DFT results

DFT-PBEsol gives CaReF₆ [R-3] a lattice constant c of 14.60 Å, a density of 4.097 g/cm³, a mean distance to the nearest neighbour of 1.989 Å, a shortest distance from F to its first shell of neighbours of 1.953 Å and a longest distance from F to its first shell of neighbours of 1.953 Å.

DFT-r2SCAN gives V2WO8 [Cmm2] (+1% biaxial strain in the (001) plane) (remark: doubtful: two programs disagree under PBEsol) a lattice constant c of 3.931 Å and a shortest distance from V to its first shell of neighbours of 1.605 Å.

DFT-PBEsol predicts that RhCo₆Pt [P4/mmm] ((100) plane strained biaxially by -3%) has a lattice constant c of 6.968 Å, a density of 11.93 g/cm³, a mean distance to the nearest neighbour of 2.460 Å, a shortest distance from Rh to its first shell of neighbours of 2.449 Å, a longest distance from Rh to its first shell of neighbours of 2.554 Å and a strain normal to the (100) plane of 3.497 %.

DFT-r2SCAN gives Hg₂Be₂SeTe₃ [P3m1] ((10-10) plane strained biaxially by +1.6%) a lattice constant c of 14.46 Å, a density of 6.551 g/cm³, a mean distance to the nearest neighbour of 2.544 Å, a shortest distance from Be to its first shell of neighbours of 2.452 Å, a longest distance from Be to its first shell of neighbours of 2.578 Å and a strain normal to the (10-10) plane of -1.422 %.

DFT-r2SCAN gives La3AuN3 [P4/mmm] (+1.5% uniaxial strain along [100]) a lattice constant c of 9.084 Å, a density of 8.364 g/cm³, a mean distance to the nearest neighbour of 2.336 Å, a shortest distance from N to its first shell of neighbours of 2.090 Å, a longest distance from N to its first shell of neighbours of 2.677 Å and a mean transverse strain of -0.387 %.

HSE06+D3 gives In₅Ga₃Te₄Se₄ [P3m1] (remark: doubtful: the cell may not be fully relaxed) a lattice constant c of 34.46 Å.

DFT-r2SCAN predicts that Cu₇Ag [P-6m2] ((10-10) plane strained biaxially by -1.5%) has a lattice constant c of 4.142 Å, a density of 9.463 g/cm³, a mean distance to the nearest neighbour of 2.518 Å, a shortest distance from Cu to its first shell of neighbours of 2.474 Å, a longest distance from Cu to its first shell of neighbours of 2.739 Å and a strain normal to the (10-10) plane of 1.737 %.

HSE06+D3 predicts that 1T-PtS2 [P-3m1] (+2% biaxial strain in the (10-10) plane) has a lattice constant c of 5.223 Å, a density of 7.532 g/cm³, a mean distance to the nearest neighbour of 2.368 Å, a shortest distance from S to its first shell of neighbours of 2.368 Å, a longest distance from S to its first shell of neighbours of 2.382 Å and a strain normal to the (10-10) plane of -0.833 %. Measurements on unstrained PtS2 (CdI2 type (C6), P-3m1) find a = 3.54, c = 5.02 Å. Measurements on unstrained PtS2 (P-3m1) find a density of 7.83 g/cm³.

DFT-HSE06 gives ScPb2TaO6 [P4/mbm] (-3% uniaxial strain along [100]) a lattice constant c of 8.293 Å, a density of 9.265 g/cm³, a mean distance to the nearest neighbour of 2.090 Å, a shortest distance from O to its first shell of neighbours of 1.985 Å, a longest distance from O to its first shell of neighbours of 2.162 Å and a mean transverse strain of 0.896 %.

r2SCAN+rVV10 predicts that Zn2HgN6F6 [C2/m] (remark: doubtful: two programs disagree under rVV10) has a lattice constant c of 7.728 Å.

DFT-PBEsol predicts that Cs₂RuF₆ [P-3m1] (remark: doubtful) has a lattice constant c of 5.031 Å. In experiments on it, a = 6.23, c = 5 Å (hexagonal, X-ray powder diffraction).

r2SCAN+rVV10 gives Pb₂CdBr₆ [P-31m] (uniaxial strain ∥ [11-20]: -1%) a lattice constant c of 6.360 Å, a density of 5.574 g/cm³, a mean distance to the nearest neighbour of 2.855 Å, a shortest distance from Br to its first shell of neighbours of 2.802 Å, a longest distance from Br to its first shell of neighbours of 3.038 Å and a mean transverse strain of 0.348 %.

DFT-HSE06 predicts that Mg₃HgZnS₅ [R3m] ((11-20) plane strained biaxially by +1%) has a lattice constant c of 49.57 Å, a density of 3.607 g/cm³, a mean distance to the nearest neighbour of 2.439 Å, a shortest distance from Mg to its first shell of neighbours of 2.446 Å, a longest distance from Mg to its first shell of neighbours of 2.467 Å and a strain normal to the (11-20) plane of -0.876 %.

DFT-r2SCAN gives Li₂MnSnSe₄ [I-4] ((110) plane strained biaxially by -1.5%) a lattice constant c of 11.34 Å, a density of 4.166 g/cm³, a mean distance to the nearest neighbour of 2.524 Å, a shortest distance from Li to its first shell of neighbours of 2.508 Å, a longest distance from Li to its first shell of neighbours of 2.577 Å and a strain normal to the (110) plane of 1.333 %. Experimentally, unstrained Li2MnSnSe4 (orthorhombic) has a density of 4.126 g/cm³ (X-ray density).

DFT-r2SCAN gives Ti₂Sn [P6₃/mmc] ((10-10) plane strained biaxially by -2.4%) a lattice constant c of 5.486 Å, a density of 6.752 g/cm³, a mean distance to the nearest neighbour of 2.723 Å, a shortest distance from Sn to its first shell of neighbours of 2.713 Å, a longest distance from Sn to its first shell of neighbours of 3.101 Å and a strain normal to the (10-10) plane of 1.690 %. In experiments on unstrained Ti2Sn (P63/mmc), a = 4.653, c = 5.7 Å (diffraction).

DFT-PBEsol predicts that Co3Sn2S2 [R-3m] (-0.5% biaxial strain in the (10-10) plane) has a lattice constant c of 12.91 Å, a density of 7.621 g/cm³, a mean distance to the nearest neighbour of 2.277 Å, a shortest distance from Sn to its first shell of neighbours of 2.632 Å, a longest distance from Sn to its first shell of neighbours of 2.813 Å and a strain normal to the (10-10) plane of 0.399 %. When unstrained Co3Sn2S2 (rhombohedral, R-3m) is measured, c = 13.157 Å (180 K) and the density is 7.25 g/cm³ (298 K, calculated from X-ray cell).